First-principles data

## TaH2 (tantalum dihydride), (111)-oriented film, thickness ≈ 10 Å, O substituted for the outermost H
vdW-DF3-opt2 results
work function Φ: 5.11 eV

## WRuCu2Al6 (010) in Amm2, t_film = 4.3 Å
PBEsol results
remark: doubtful
N(E) within ~0.2 eV of EF: 0.492 states/eV per atom

## RbMnVBr6 (11-20) in P312, t_film = 13.3 Å
PBEsol results
calculated band gap Eg: 0.00 eV

## SnGe9Si2 in Cm, As_Ge (site 4 of 9), 1 out of 27
MS-PBEl results
remark: doubtful: it includes the strain energy of another functional's geometry
substitutional energy: 0.55 eV

## Pt2GeSi2 in P2_1/m
r²SCAN-L results
N(E) within ~0.2 eV of EF: 0.319 states/eV per atom

## half-Heusler ZrNiGe in F-43m, Sb substituting for Ge, 1 in 8
LDA results
remark: doubtful: it includes the strain energy of another functional's geometry
substitutional energy: 0.53 eV

## LiPrGe in P-62m
PBEsol results
total magnetic moment per atom: 0.67 μB/atom

## FrRb2Ag3Sb2 in R-3m
HSE06 results
calculated largest gap near EF: 1.697 eV
calculated energy separation between the highest filled and lowest empty states: 1.697 eV

## GaAl2As3 (010) in Pmn2_1, t_film = 12.1 Å
mTASK results
ionisation energy: 5.40 eV

## Cs2BiF6 (10-10) in P-3m1, t_film = 22.4 Å
PBEsol results
calculated band gap Eg: 0.00 eV

## RbLiSe in P4/nmm, neutral H_i, 24-atom cell, chemical potentials of the pure elements
SevenNet-0 (machine-learned potential) results
E_f: 1.75 eV

## Li3In2 in R-3m
PBEsol results
formation energy from the elements: -0.33 eV atom⁻¹
measured: formation enthalpy = -130.5 kJ/mol (298 K, solution calorimetry in liquid tin)